MACE-MPA-0 (machine-learned potential) run on rock-salt HfC, at a pressure of 15 GPa (remark: without LO-TO splitting) finished: highest optical phonon frequency at Γ = 436 cm^-1
PBE run on TaMo (Cmmm), under +2.4% shear between [100] and [010] (remark: without LO-TO splitting) finished: highest optical phonon frequency at Γ = 214 cm^-1
GFN1-xTB (tight binding) run on ordered Si0.5Ge0.5 (P21/m), (001) plane strained biaxially by +1% (remark: without LO-TO splitting) finished: highest optical phonon frequency at Γ = 412 cm^-1; vs measured: Si0.5Ge0.5 (diamond-type random alloy, Fd-3m): highest zone-centre phonon 490 cm⁻¹ (film, 300 K, Raman scattering)
PBEsol run on CoCuIn2 (P4/mmm) (remark: not the ground state; without LO-TO splitting) finished: highest optical phonon frequency at Γ = 183 cm^-1
rev-vdW-DF2 run on 2H-PbI2 (P-3m1), +3% biaxial strain in the (0001) plane (remark: without LO-TO splitting) finished: highest optical phonon frequency at Γ = 103 cm^-1; vs measured: PbI2 (P-3m1): highest zone-centre phonon 93.97 cm⁻¹ (film, Raman spectroscopy)
SevenNet-l3i5 (machine-learned potential) run on ordered CaZr0.5Ti0.5O3 (I4/m) (remark: without LO-TO splitting) finished: highest optical phonon frequency at Γ = 806 cm^-1
r2SCAN+D3(BJ) run on rhombohedral WS2, (0001) plane strained biaxially by -1.5% (remark: without LO-TO splitting) finished: highest optical phonon frequency at Γ = 447 cm^-1; vs measured: WS2 (P63/mmc): highest zone-centre phonon 438 cm⁻¹ (at 300 K, by infrared reflectance, on a pressed pellet)
PET-OMat-S (machine-learned potential) run on AgNi3InBi (P-6m2) (remark: without LO-TO splitting) finished: highest optical phonon frequency at Γ = 213 cm^-1
PBEsol run on InGaAs2 (P3m1), +1.5% biaxial strain in the (11-20) plane, other dimensions held (remark: without LO-TO splitting) finished: highest optical phonon frequency at Γ = 233 cm^-1
r2SCAN run on ordered Al1.5Ga0.5O3 (Cm), (010) plane strained biaxially by +3% (remark: without LO-TO splitting) finished: highest optical phonon frequency at Γ = 766 cm^-1
PET-MAD-S 1.6 (machine-learned potential) run on ScInN2 (P4/mmm) (remark: without LO-TO splitting) finished: highest optical phonon frequency at Γ = 518 cm^-1
PBE+D3(BJ) run on Bi3SbSe3Te3 (Pm) (remark: without LO-TO splitting) finished: highest optical phonon frequency at Γ = 168 cm^-1